First-principles data

ZnSr2O3 [Pnma, orthorhombic], +1% biaxial strain in the (100) plane by MACE-MPA-0 (machine-learned potential) → mean atomic volume 15.3 Å3/atom
h-boron nitride, +0.5% uniaxial strain along [11-20] by GFN1-xTB (tight binding) → mean atomic volume 9.3 Å3/atom [experiment: unstrained BN (P63/mmc): volume 9.04 Å³/atom (diffraction)]